Simulation summary

r2SCAN meta-GGA predicts that 2H-germanium (uniaxial [1-100] strain of -1.5%) has a lattice constant a of 3.952 angstrom, a cell length c of 6.605 angstrom, a volumetric mass density of 5.348 g/cm³, an average nearest-neighbor distance ⟨d_NN⟩ of 2.432 angstrom, a shortest Ge–neighbor distance in the first coordination shell of 2.432 angstrom and a longest Ge–X distance (X = first-shell neighbor) of 2.465 angstrom. Experimentally, Ge (P63/mmc) has a = 3.986, c = 6.577 Å (nanostructure, synchrotron X-ray diffraction). Experimentally, unstrained Ge (α, Fd-3m) has a density of 5.32 g/cm³.

HSE06 hybrid DFT gives CoPd5 (P-62m) ((10-10)-plane biaxial strain: +2.25%) (remark: doubtful: the cells may be in different spin or electronic states, so their differences needn't come from the stated change) a density of electronic states g(E) within roughly 0.2 eV on either side of the Fermi level of 0.520 states/eV per atom, a spin polarisation in the vicinity of the Fermi level of -57.90 %, a highest spin moment of any atom of 2.696 μ_B, a strain energy E_s of -54.41 meV per atom and a ⟨σ_∥⟩ (tension positive) of 4.873 GPa.

rVV10 gives NbS2Se2Sn (P-6m2) (at 2 GPa) a volume of 22 A^3/atom.

vdW-DF3-opt1 predicts that ordered Cs0.5Rb0.5MgSb (P4mm) has a volume of 34 A^3/atom.

v2-sregTM predicts that diamond cubic tin (uniaxial [110] strain of -2%) has a density of electronic states g(E) within roughly 0.2 eV on either side of the Fermi level of 0.041 states/eV per atom.

PBEsol+DMFT gives manganese disilicide (MnSi2) (P6422) (keeping the VSi2 lattice) a maximum dynamically screened moment of a d shell in the paramagnetic state of 0.874 μ_B, a largest instantaneous d-electron local moment of 2.056 μ_B and a quasiparticle mass renormalization of 2.016.

DFT (PBEsol) predicts that LaCdZnAl2 (I-4m2) has a B_0 of 74 GPa.

AM05 gives ordered In0.4Ga0.4Al0.2Sb (R3m) (remark: doubtful: it includes the strain energy of another functional's geometry) an E_form of -0.1 eV/atom.